{"compound": "monoclinic Cu2LuYTe4", "space_group": "P2/m", "method": "PBEsol", "volume per atom [Å3/atom]": 26.3}
{"compound": "triclinic C18H16N2O4", "space_group": "P-1", "system": "(100) in-plane biaxial strain of -2%", "method": "rVV10", "remark": "doubtful", "electron effective mass [m0]": 1.94}
{"compound": "triclinic C6H6AlIO2", "space_group": "P-1", "method": "r2SCAN+D3(BJ)", "formation enthalpy [eV/atom]": -0.45}
{"compound": "trigonal Mn3MgSe2Te2", "space_group": "P3m1", "method": "HSE06", "net spin moment [μ_B/atom]": 1.88}
{"compound": "tetragonal SnPt6Nb", "space_group": "P4/mmm", "method": "rSCAN", "remark": "doubtful: it includes the strain energy of another functional's geometry", "formation enthalpy [eV/atom]": -0.52}
{"compound": "WSeTe", "space_group": "P3m1", "method": "r2SCAN+rVV10", "density of states within about 0.2 eV of the Fermi energy [states/eV per atom]": 0.330}
{"compound": "orthorhombic Mg8SeTe7", "space_group": "Fmm2", "system": "(100) in-plane biaxial strain of +1.5%", "method": "r2SCAN+D3(BJ)", "calculated direct band gap [eV]": 2.767}
{"compound": "monoclinic C4H10N12O8", "space_group": "C2/c", "system": "at 3 gigapascals", "method": "GW (G0W0 from r2SCAN)", "calculated direct band gap [eV]": 6.042}
{"compound": "tetragonal Al3RhPt2", "space_group": "P4/mmm", "method": "BEEF-vdW", "formation enthalpy [eV/atom]": -0.96}
{"compound": "cubic Co4LuNaO8", "space_group": "F-43m", "method": "CHGNet 0.3.0 (machine-learned potential)", "remark": "without LO-TO splitting", "highest-frequency Γ mode without LO–TO splitting [cm-1]": 687}
{"compound": "trigonal WHf2S2Se4", "space_group": "P3m1", "system": "uniaxial [1-100] strain of -2.4%", "method": "rev-vdW-DF2", "volume per atom [Å3/atom]": 22.7}
{"compound": "monoclinic PCl5", "space_group": "P2_1/c", "method": "rVV10", "formation enthalpy [eV/atom]": -0.71, "measured": "PCl5 (P4/n): formation enthalpy = -106 kcal/mol (relative to white phosphorus)"}
{"compound": "triclinic TiSOCl6", "space_group": "P-1", "system": "(001) in-plane biaxial strain of -3%", "method": "r2SCAN+D3(BJ)", "calculated E_gap [eV]": 2.62}
{"compound": "monoclinic WSnO5", "space_group": "C2", "method": "PBEsol", "calculated E_gap [eV]": 2.30}
{"compound": "monoclinic Ni3Ir7", "space_group": "C2/m", "system": "+2.25% biaxial strain parallel to (001), zero out-of-plane strain", "method": "r2SCAN", "remark": "doubtful", "net spin moment [μ_B/atom]": 0.51}
{"compound": "tetragonal Ge4S2SeTe", "space_group": "P4/mmm", "method": "r2SCAN", "volume per atom [Å3/atom]": 22.2}
{"compound": "monoclinic La6Sb3PSe2", "space_group": "C2/m", "method": "r2SCAN", "ρ_calc [g/cc]": 6.057, "avg. NN distance r_NN [Å]": 3.109, "a [Å]": 19.49, "lattice parameter b [Å]": 4.476, "lattice constant c [Å]": 8.954, "∠(a, c) of the conventional cell [degrees]": 103.1}
{"compound": "tetragonal CdNa2SiSe4", "space_group": "I-42m", "method": "PET-MAD-S 1.6 (machine-learned potential)", "volume per atom [Å3/atom]": 28.0}
{"compound": "Ag", "space_group": "Fm-3m", "system": "+0.75% biaxial strain in the (111) plane", "method": "SCC-DFTB (tight binding)", "volume per atom [Å3/atom]": 19.4, "measured": "unstrained Ag (Fm-3m): volume = 16.87 Å³/atom (diffraction)"}
{"compound": "trigonal Nb2W2CN", "space_group": "P3m1", "method": "MACE-MPA-0 (machine-learned potential)", "bulk modulus B_0 [GPa]": 283}
{"compound": "YPd2Zn", "space_group": "Pmma", "method": "LAK", "remark": "doubtful: it includes the strain energy of another functional's geometry", "formation enthalpy [eV/atom]": -0.60}
{"compound": "hexagonal KS", "space_group": "P6_3/mmc", "system": "atoms initially in the NiAs-type arrangement", "method": "PET-OMAD-S (machine-learned potential)", "E − E(P-62m) [meV per atom]": 580.8}
{"compound": "orthorhombic Rh2Ta", "space_group": "Pnma", "method": "PBEsol", "volume per atom [Å3/atom]": 14.8}
{"compound": "trigonal TiCu2N2", "space_group": "P-3m1", "method": "PBEsol", "volume per atom [Å3/atom]": 9.9}
{"compound": "trigonal WMnSrO6", "space_group": "P312", "method": "SCAN+rVV10", "formation enthalpy [eV/atom]": -2.62}
{"compound": "rhombohedral PdNa2I6", "space_group": "R-3", "method": "optB88-vdW", "calculated E_gap [eV]": 0.41}
{"compound": "triclinic Ti4CaSrO10", "space_group": "P1", "system": "-3% biaxial strain parallel to (100), zero out-of-plane strain", "method": "HSE06", "calculated direct band gap [eV]": 4.635, "ΔE vs. the undeformed cell [meV per atom]": 20.13, "mean in-plane stress σ_∥ (positive = tensile) [GPa]": -8.243}
{"compound": "PbMnWO6", "space_group": "P312", "system": "on the lattice of BaMnWO6", "method": "HSE06", "calculated E_gap [eV]": 2.48}
{"compound": "monoclinic C16H8Br8GaS4Se8", "space_group": "C2/c", "system": "uniaxial [001] strain of +1%", "method": "r2SCAN+D3(BJ)", "longest C–neighbour distance in the first coordination sphere [Å]": 1.358}
{"compound": "monoclinic Sn4Ca2Se3S3", "space_group": "P2/m", "method": "HISS", "volume per atom [Å3/atom]": 25.8}
{"compound": "monoclinic NiCoZr4Ge2Si2", "space_group": "Cm", "method": "PET-OMat-S (machine-learned potential)", "G_Hill [GPa]": 80.09, "polycrystalline Young's modulus (Hill) [GPa]": 202.7, "Voigt-Reuss-Hill Poisson ratio ν_VRH": 0.266, "polycrystalline P-wave velocity [km/s]": 6.039, "S-wave velocity of the polycrystalline material [km/s]": 3.412, "Debye characteristic temperature from elastic data [K]": 443.7}
{"compound": "trigonal Co2IrTi3", "space_group": "P-3m1", "system": "uniaxial [1-100] strain of +3%, laterally clamped", "method": "PBEsol", "avg. NN distance r_NN [Å]": 2.552, "shortest Ir nearest-neighbour distance [Å]": 2.616, "longest Ir–neighbour distance in the first coordination sphere [Å]": 3.070}